{"compound": "Li2YRhO4", "space_group": "P2/m", "method": "M06-HF", "calculated band gap [eV]": 11.47}
{"compound": "Cd2BeS2Te", "space_group": "P3m1", "method": "HSE06", "calculated band gap [eV]": 0.81}
{"compound": "MoCr7 intermetallic", "space_group": "I4/mmm", "system": "+1% biaxial strain in the (001) plane", "method": "SCAN", "calculated band gap [eV]": 0.00}
{"compound": "PbNb2O6", "space_group": "C2/m", "method": "HSE06", "calculated band gap [eV]": 3.84}
{"compound": "RbCd4P2As", "space_group": "R-3m", "method": "r²SCANh", "calculated band gap [eV]": 0.72}
{"compound": "AgCuGa2Se4", "space_group": "I-42m", "method": "HSE06", "calculated band gap [eV]": 0.83}
{"compound": "V2Tl intermetallic", "space_group": "I4/mmm", "system": "on the lattice of Nb2Tl", "method": "rSCAN", "calculated band gap [eV]": 0.00}
{"compound": "indium monoselenide", "space_group": "I4/mcm", "experiment": "InSe (phase not stated): band gap = 1.3 eV (298 K, direct, bulk)", "method": "rSCAN", "calculated band gap [eV]": 0.19}
{"compound": "Ca2ZnSSe2", "space_group": "Cmc2_1", "method": "HSE12", "calculated band gap [eV]": 3.61}
{"compound": "Na2LiTaS4", "space_group": "P-42m", "system": "+1% uniaxial strain along [100]", "method": "PBEsol", "calculated band gap [eV]": 3.13}
{"compound": "Pb3SeTe2", "space_group": "Immm", "method": "M06", "calculated band gap [eV]": 1.37}
{"compound": "indium bismuth oxide (In3BiO7)", "space_group": "Cmcm", "method": "PBEsol", "calculated band gap [eV]": 0.00}
{"compound": "barium yttrium oxide", "space_group": "Fd-3m", "method": "r²SCAN50", "calculated band gap [eV]": 7.92}
{"compound": "magnesium zinc nitride (Mg2ZnN2)", "space_group": "I4/mmm", "method": "PBE0-1/3", "calculated band gap [eV]": 2.61}
{"compound": "MnNi3S4", "space_group": "P-43m", "method": "r²SCAN+rVV10", "calculated band gap [eV]": 0.00}
{"compound": "barium calcium selenide (Ba2CaSe3)", "space_group": "P-3m1", "method": "HSE06", "calculated band gap [eV]": 2.78}
{"compound": "scandium yttrium nitride (Sc5Y3N8)", "space_group": "P4mm", "method": "DD-RSH-CAM", "calculated band gap [eV]": 1.10}
{"compound": "osmium palladium arsenide (OsPdAs)", "space_group": "F-43m", "method": "r²SCAN", "calculated band gap [eV]": 0.00}
{"compound": "magnesium lead selenide (MgPb2Se3)", "space_group": "P-3m1", "method": "B3LYP", "calculated band gap [eV]": 1.36}
{"compound": "tantalum gallium germanide (Ta2GaGe)", "space_group": "R3m", "method": "r²SCAN+rVV10", "calculated band gap [eV]": 0.00}
{"compound": "cadmium indium sulfide", "space_group": "I-42m", "system": "+4.5% shear strain between [001] and [100]", "experiment": "unstrained CdIn2S4 (thiospinel, Fd-3m): band gap = 2.3 eV (powder, UV-vis/NIR diffuse reflectance)", "method": "r²SCAN", "calculated band gap [eV]": 1.75}
{"compound": "δ-TaNO", "experiment": "TaNO (P21/c): band gap = 2.5 eV (approximate value)", "method": "B3LYP", "calculated band gap [eV]": 2.54}
{"compound": "CuAuAgIn intermetallic", "space_group": "I-4m2", "system": "on the lattice of PdAuAgIn", "method": "PBEsol", "calculated band gap [eV]": 0.00}
{"compound": "AlBN2", "space_group": "Pm", "system": "+2% uniaxial strain along [100], other dimensions held", "method": "RS-DDH", "calculated band gap [eV]": 3.38}